{"compound": "MgCdZn2O4", "space_group": "Amm2", "system": "iron on the zinc site (Fe_Zn), 25% Fe", "method": "PBE", "remark": "doubtful: the moment doesn't fit the electron count, so bands are partly filled on this k-mesh", "net spin magnetization integrated over the cell [Bohr magnetons]": 4.272, "highest spin moment of any atom [Bohr magnetons]": 3.629}
{"compound": "Mn2P", "space_group": "P-62m", "system": "(10-10) surface, 15.6 Å film", "method": "PBEsol", "WF [eV]": 4.4}
{"compound": "BaHCl", "system": "(100) thin film, about 9 Å thick, with Pb for the outermost Ba", "method": "PBE", "valence band maximum below the vacuum level [eV]": 4.9}
{"compound": "zincblende GaSb", "system": "(110) surface, 4.4 Å film", "method": "LDA", "conduction band minimum below the vacuum level [eV]": 4.0, "measured": "electron affinity 4.06 eV (single crystal, (110) face, photoelectric threshold minus gap)"}
{"compound": "AgCu2Sn", "space_group": "Pmn21", "system": "(100) surface, 6.7 Å film", "method": "PET-OMAD-S (machine-learned potential)", "surface energy σ [J/m^2]": 0.9}
{"compound": "Hf2ZrS5Te", "space_group": "P3m1", "system": "neutral interstitial hydrogen atom (H_i), 36-atom cell", "method": "PBE+D3(BJ)", "largest atomic shift in the host crystal [Å]": 0.157}
{"compound": "Zn3SO2", "space_group": "Cmc21", "system": "(110) surface, 5.1 Å film", "method": "AM05", "valence band maximum below the vacuum level [eV]": 6.2}
{"compound": "In4AlGaP4As2", "space_group": "P2", "system": "neutral arsenic-on-phosphorus antisite defect (As_P), 24-atom cell, from the pure elements", "method": "PET-OMat-S (machine-learned potential)", "energy of formation [eV]": 0.1}
{"compound": "Zr2TiN3", "space_group": "P-3m1", "method": "PBE", "remark": "doubtful: it includes the strain energy of another functional's geometry", "ΔHf [eV atom⁻¹]": -1.7}
{"compound": "B2 IrAl", "space_group": "Pm-3m", "method": "r2SCAN", "remark": "doubtful", "density of electronic states g(E) within roughly 0.4 eV on either side of the Fermi level [states/eV per atom]": 0.221}
{"compound": "Li2PtSb", "space_group": "F-43m", "method": "optB88-vdW", "density of electronic states g(E) within roughly 0.4 eV on either side of the Fermi level [states/eV per atom]": 0.299}
{"compound": "SnPtSSe3", "space_group": "Pm", "system": "atomically thin sheet, 2 layers", "method": "PBEsol", "directionally averaged hole effective mass (harmonic mean) [m_e]": 0.416}
{"compound": "InGaS3", "space_group": "Cc", "system": "(010) surface, 6.7 Å film", "method": "AM05", "calculated E_gap [eV]": 1.7, "measured": "bulk InGaS3 (P61): band gap 2.73 eV (imaging spectroscopic ellipsometry)"}
{"compound": "NbVC", "space_group": "P3m1", "system": "(11-20) surface, 7.5 Å film", "method": "PBEsol", "WF [eV]": 3.5}
{"compound": "Cd2Hg2MgZnTe6", "space_group": "C2", "method": "LDA", "remark": "doubtful: it includes the strain energy of another functional's geometry", "mixing energy relative to CdHgZnTe3 and CdHgMgTe3 in the Imm2 structure [meV atom⁻¹]": 0.067}
{"compound": "L11 PtCu", "system": "(10-10) surface, 5.5 Å film", "method": "vdW-DF-C09", "density of electronic states g(E) within roughly 0.2 eV on either side of the Fermi level [states/eV per atom]": 0.770}
{"compound": "β-NaBH4", "space_group": "P42/nmc", "system": "(001) surface, 11.6 Å film", "method": "PBEsol", "valence band maximum below the vacuum level [eV]": 6.7}
{"compound": "orthorhombic PtSi", "space_group": "Pnma", "system": "(001) surface, 11.9 Å film", "method": "PBEsol", "WF [eV]": 4.8, "measured": "PtSi (Pnma): work function 5.4 eV (300 K)"}
{"compound": "NiPS3", "space_group": "C2/m", "system": "atomically thin sheet, 2 layers", "method": "r2SCAN+rVV10", "remark": "not the ground state", "conduction band minimum below the vacuum level [eV]": 4.9}
{"compound": "Sb2Se3", "space_group": "Pnma", "system": "sheet, 2 layers", "method": "PBE+D2", "conduction band minimum below the vacuum level [eV]": 4.2, "measured": "Sb2Se3 (Pnma): electron affinity 4.15 eV"}
{"compound": "RuCo", "space_group": "R-3m", "system": "(11-20) surface, 7.7 Å film", "method": "PBEsol", "remark": "not the ground state", "average nearest-neighbor distance [Å]": 2.445, "distance between the top and bottom atomic planes of the slab [Å]": 6.236, "shortest interatomic distance [Å]": 2.403}
{"compound": "Ga2SbAs", "space_group": "Pmm2", "system": "neutral gallium vacancy (V_Ga) (next to 1 As and 3 Sb), 24-atom cell, from the pure elements", "method": "PBE", "remark": "doubtful", "energy of formation [eV]": 2.1}
{"compound": "In", "system": "(0001) thin film, about 14 Å thick, with Ge for the outermost In", "method": "LDA", "WF [eV]": 4.6}
{"compound": "4H-SiC", "method": "PBEsol", "ΔHf [eV atom⁻¹]": -0.3, "measured": "formation enthalpy -66.6 kJ/mol (4H)"}
{"compound": "InAlS3", "space_group": "R3c", "system": "(11-20) surface, 9.4 Å film", "method": "PBE", "conduction band minimum below the vacuum level [eV]": 4.7}
{"compound": "CoNi2Si6", "space_group": "P-3m1", "system": "(10-10) surface, 9.9 Å film", "method": "PBE", "average nearest-neighbor distance [Å]": 2.300, "distance between the top and bottom atomic planes of the slab [Å]": 8.754, "shortest interatomic distance [Å]": 2.240}
{"compound": "ScAlO3", "space_group": "R3c", "method": "HSEsol", "calculated E_gap [eV]": 6.6}
{"compound": "Cu3ZnO4", "space_group": "Pmmm", "method": "PBEsol", "cell volume per atom [Å³ per atom]": 9}
{"compound": "Ge2AsP", "system": "sheet", "method": "HSE06", "conduction band minimum below the vacuum level [eV]": 3.6}
{"compound": "HfNbS4", "space_group": "P-3m1", "system": "neutral Hf vacancy, 24-atom cell, from the pure elements", "method": "rev-vdW-DF2", "energy of formation [eV]": 8.5}
{"compound": "Ruddlesden–Popper Sr3Ti2O7", "space_group": "I4/mmm", "system": "neutral titanium vacancy (V_Ti), 24-atom cell, from the pure elements", "method": "PBEsol", "remark": "doubtful: it includes the strain energy of another functional's geometry", "energy of formation [eV]": 15.2}
{"compound": "BaCaHfSnO6", "space_group": "I-4", "method": "r2SCAN+D3(BJ)-ATM", "cell volume per atom [Å³ per atom]": 13}